Simulation summary

With PBEsol, we obtain for AlNi<sub>2</sub>P (P2<sub>1</sub>/c, #14) a volume per atom of 12 A^3/atom.
Calculations on Ga replacing Zn (Ga<sub>Zn</sub>) in zinc aluminum telluride (P-42m, #111) (site fraction 1/4) with WC yield a computed width of the largest electronic gap close to E<sub>F</sub> of 0.983 eV and a computed E<sub>LUMO</sub> − E<sub>HOMO</sub> of 0.000 eV.
Calculations on a (0 0 1)-oriented surface of NaCl-type gallium monotelluride (8.7 Å slab) with r2SCAN yield a mean nearest-neighbour distance of 2.896 Å, an extent of the slab's atomic coordinates along the surface normal of 6.288 Å and a shortest interatomic distance of 2.852 Å.
Calculations on Bi<sub>2</sub>Au<sub>3</sub>K<sub>2</sub>Fr (R-3m, #166) with HSE06 yield a G<sub>VRH</sub> of 8.78 GPa, a polycrystalline Young's modulus (Hill) of 22.50 GPa, an elastic tensor component C<sub>11</sub> of 25.92 GPa, an elastic tensor component C<sub>12</sub> of 10.67 GPa, an elastic tensor component C<sub>13</sub> of 12.99 GPa and an elastic tensor component C<sub>33</sub> of 29.82 GPa.
Calculations on a neutral Ti-on-Ni antisite (Ti<sub>Ni</sub>) in AlNiRuTi (F-43m, #216) (supercell of 32 atoms) with PBEsol yield an electronic DOS in a window of about ±0.4 eV centered on the Fermi energy of 0.654 states/eV per atom.
Calculations on a (1 0 0)-oriented surface of ordered Cd<sub>0.6</sub>Zn<sub>0.4</sub>Te (I-4m2, #119) (6.7 Å slab) with HSE06 yield a computed band-gap energy of 2.3 eV. Experiment gives Cd0.6Zn0.4Te (alloy, F-43m) a band gap of 1.84 eV (film, 4.5 K, exciton photoluminescence plus binding energy).
Calculations on a (1 0 0)-oriented surface of Sn<sub>3</sub>Pt<sub>7</sub> (C2/m, #12) (15.2 Å slab) with PBEsol yield an electronic DOS in a window of about ±0.2 eV centered on the Fermi energy of 0.327 states/eV per atom.
Calculations on UPtGa5 (P4/mmm) with PBEsol (remark: not the ground state) yield an electronic DOS in a window of about ±0.4 eV centered on the Fermi energy of 0.972 states/eV per atom.
Calculations on a neutral Y-on-La antisite (site 1 of 2) in La2Y2Sc2O9 (Cm) (30-atom cell, from the pure elements) with r2SCAN yield an E<sub>f</sub> of -0.4 eV.
Calculations on Ba4Ta2O9 (P63/m) with DD-RSH-CAM yield a computed width of the largest electronic gap close to E<sub>F</sub> of 6.936 eV and a computed E<sub>LUMO</sub> − E<sub>HOMO</sub> of 6.936 eV.
Calculations on a neutral Sn vacancy (site 1 of 4) in MgLa2Sn9 (P4/mmm) (24-atom cell) with r²SCAN+SOC (remark: doubtful) yield an electronic DOS in a window of about ±0.4 eV centered on the Fermi energy of 0.529 states/eV per atom.
Calculations on P replacing As (P<sub>As</sub>) in Co<sub>2</sub>CuAs<sub>2</sub>O<sub>8</sub> (P-1, #2) (site fraction 1/8) with PBEsol yield a ΔE<sub>sub</sub> of -3.6 eV.
With EAM (force field), we obtain for PtCoW<sub>2</sub> (I4/mmm, #139) a G<sub>VRH</sub> of 32.78 GPa, a polycrystalline Young's modulus (Hill) of 93.27 GPa, an elastic tensor component C<sub>11</sub> of 214.5 GPa, an elastic tensor component C<sub>12</sub> of 211.3 GPa, an elastic tensor component C<sub>13</sub> of 180.4 GPa and an elastic tensor component C<sub>33</sub> of 239.9 GPa.
With PBEsol+DMFT, we obtain for CrRuIrGa (F-43m) (remark: not the ground state) a largest long-lived d-shell local moment in the paramagnetic state of 2.436 Bohr magnetons and a max. instantaneous d moment of 2.861 Bohr magnetons.
Calculations on Ag<sub>2</sub>SiS<sub>3</sub> (Cmc2<sub>1</sub>, #36) with PBEsol yield a m<sub>e</sub>* of 0.20 m0.
With HSE06, we obtain for the (001) surface of Pd5Al2 (C2/c) (7.1 Å film) a work function Φ of 4.5 eV.